With r²SCAN, we obtain for pyrochlore lutetium stannate a theoretical band gap of 3.47 eV.
Calculations on MgAuAl (space group Pnma) with r²SCAN yield a ρ of 7.64 g cm⁻³, an energy above the convex hull of competing phases of -28 meV per atom, a cohesive energy per atom of 3.43 eV/atom and a Fermi-level density of states of 0.32 per eV per atom.
Calculations on Sr<sub>2</sub>FeO<sub>4</sub> (space group #64) with r2SCAN+U (remark: the magnetic order is undecided) yield a maximum magnetic moment on an individual atom of 3.39 μ_B, a μ_0M_s of 0.50 T and a ferromagnetic stabilization energy relative to the lowest competing magnetic order of 0.8 meV per magnetic atom. In experiments on Sr2FeO4 (I4/mmm), the ordered moment is 2.65 μB (for Fe, 1.8 K, neutron powder diffraction).
Calculations on Cs2FeO(PO4) (space group Ama2) with r2SCAN+U yield a ΔH<sub>f</sub> of -2.27 eV/atom.
With r2SCAN+rVV10, we obtain for TlPbXeF<sub>3</sub> (space group #129) a bulk modulus K of 15 GPa.
With r²SCAN, we obtain for V<sub>3</sub>Re (space group #225) a ρ of 10.46 g cm⁻³, an energy above the convex hull of competing phases of 0 meV per atom, a cohesive energy per atom of 5.70 eV/atom and a Fermi-level density of states of 0.96 per eV per atom.
With r2SCAN+rVV10, we obtain for KGaSn<sub>2</sub>S<sub>6</sub> (space group #1) a mean atomic volume of 26.0 Å³ per atom.
Calculations on IrAsTe (space group #31) with r2SCAN+D4 yield a ρ of 10.68 g cm⁻³ and an energy above the convex hull of competing phases of 25 meV per atom. Measurements on IrAsTe (pyrite type, Pa-3) find a density of 11.19 g/cm³ (298 K, X-ray density).